Computed values

[PBEsol] tetragonal TlInSe2 (I4/mcm): compression modulus = 30 GPa
[MEAM (force field)] face-centered cubic Al, -0.5% uniaxial strain along [110]: volume per atom = 16.5 Å³/atom; vs experiment: unstrained Al (Fm-3m): volume = 16.41 Å³/atom (diffraction)
[PBEsol] MgAl₂O₄ spinel (Fd3̄m), -4.5% biaxial strain in the (001) plane: electron effective mass m* = 0.38 m_0
[r2SCAN] TiRu (Pm3̄m), on the lattice of ZrRu (remark: doubtful): avg. Fermi velocity vF = 5.232 10⁵ m/s
[PBEsol] GaAlP2 (P-4m2): elastic tensor component C33 = 131.2 GPa, elastic tensor component C44 = 62.85 GPa, isotropic Poisson ratio (VRH) = 0.261, empirically estimated Vickers hardness = 7.423 GPa, polycrystalline longitudinal elastic wave velocity vl = 6.834 km/s, isotropic aggregate VS = 3.888 km/s
[PW91] Ga₂AlSb₃ (I4̄m2): calculated minimum vertical band gap = 0.344 eV
[PBEsol] AlB2-type TaB₂: bulk resistivity × MFP, directional mean = 5.820 10⁻¹⁶ Ω m², resistivity–mean free path product in the basal plane = 5.874 10⁻¹⁶ Ω m², out-of-plane (c-axis) ρλ product = 5.715 10⁻¹⁶ Ω m², isotropic Poisson ratio (VRH) = 0.227, polycrystalline longitudinal elastic wave velocity vl = 6.965 km/s, isotropic aggregate VS = 4.141 km/s
[SCAN] AuAg2Sb (P3m1) (remark: doubtful): avg. Fermi velocity vF = 11.21 10⁵ m/s
[PET-OMAD-S (machine-learned potential)] ordered Hg₀.₅Zn₀.₅Te (P3m1): volume per atom = 31.2 Å³/atom
[PW91] rock-salt LuN: average DOS within approximately ±0.4 eV of the Fermi level = 0.047 states/eV per atom
[LDA] ScNi₂Sn (Fm3̄m), on the lattice of ScNi2Ga: net magnetic moment μ = 0.00 μB/atom
[PBEsol] BaMg₂P₂ (P3̄m1): enthalpy of formation = -0.95 eV per atom
[PBEsol] Sn2Si (I41/amd): volume per atom = 22.9 Å³/atom
[PBE0@PBE] ordered Sn₀.₁₂₅Si₀.₈₇₅ (I4̄2m), on the lattice of GeSi7: calculated minimum vertical band gap = 1.664 eV
[PBEsol] RhIrAgCu (P3m1): bulk resistivity × MFP, directional mean = 7.664 10⁻¹⁶ Ω m², resistivity–mean free path product in the basal plane = 6.764 10⁻¹⁶ Ω m², out-of-plane (c-axis) ρλ product = 10.44 10⁻¹⁶ Ω m², isotropic Poisson ratio (VRH) = 0.331, polycrystalline longitudinal elastic wave velocity vl = 4.842 km/s, isotropic aggregate VS = 2.435 km/s
[rigid-ion Morse (force field)] ordered Mg₀.₅Zn₀.₅O (P4/mmm): volume per atom = 9.3 Å³/atom
[PET-OMat-S (machine-learned potential)] B2 W₀.₅Mo₀.₅: enthalpy of formation = -0.01 eV per atom
[r2SCAN] InAl₂P₂As (P3m1): electron effective mass m* = 0.34 m_0
[GFN1-xTB (tight binding)] Al3PAs2 (P3m1), +2% biaxial strain in the (10-10) plane: total energy per atom referenced to zero strain = 6.360 meV/atom, half-trace of the in-plane stress tensor (compression negative) = 2.317 GPa
[r2SCAN] ordered Ga₀.₂₅Sc₀.₂₅In₀.₅N (R3̄m): orientationally averaged effective hole mass (harmonic average) = 0.467 m_0
[PBEsol] rock-salt ScN, at 6 GPa: volume per atom = 10.9 Å³/atom; vs experiment: ScN (Fm-3m) at ambient pressure: volume = 11.46 Å³/atom (diffraction)
[r2SCAN] B2NP (P-4m2), +4.5% uniaxial strain along [001]: total energy per atom referenced to zero strain = 25.60 meV/atom, longitudinal stress in uniaxial tension (+) or compression (−) = 21.36 GPa
[TPSS] Al₃NP₂ (P3m1): calculated minimum vertical band gap = 0.358 eV
[PBE] rock-salt MgS, +2% biaxial strain in the (001) plane, other dimensions held: orientationally averaged effective hole mass (harmonic average) = 0.497 m_0
[LDA] 6H-SiC, started as P63mc (form 2): calculated band gap = 1.97 eV; vs experiment: band gap = 3.0 eV (6H, indirect)
[PET-OMAD-S (machine-learned potential)] ReSi (P213): Hill-averaged shear modulus GH = 95.50 GPa, E_Hill = 253.5 GPa, elastic tensor component C11 = 324.7 GPa, elastic tensor component C12 = 204.2 GPa, elastic tensor component C44 = 130.1 GPa, isotropic Poisson ratio (VRH) = 0.327
[PBE] AuCuGe₂ (P3̄m1): volume per atom = 18.0 Å³/atom
[PBEsol] Nb₂CP MAX phase: 300 K lattice-scattering resistivity in the basal plane = 16.27 micro-ohm cm, phonon contribution to the c-axis resistivity at 300 K = 14.26 micro-ohm cm, λe-ph = 0.399, electronic mean free path ℓ at 300 K = 8.543 nm
[WC] C (Fd-3m), at 8 GPa: calculated band gap = 4.23 eV; vs experiment: C (diamond, Fd-3m) at ambient pressure: band gap = 5.4 eV (300 K)
[HSE06] CdAlInSe₄ (I4̄) (remark: doubtful: it includes the strain energy of another functional's geometry): energy of mixing ΔE_mix (reference states: CdAl₂Se₄ and CdIn₂Se₄, both in space group I4̄) = 0.855 meV/atom
[PBEsol] TaNb₂CN₂ (P3m1): compression modulus = 327 GPa
[MACE-MPA-0 (machine-learned potential)] vacancy-ordered double perovskite Cs₂TeI₆, at 2 GPa (remark: without LO-TO splitting): highest phonon wavenumber at q = 0 (without LO–TO splitting) = 152 1/cm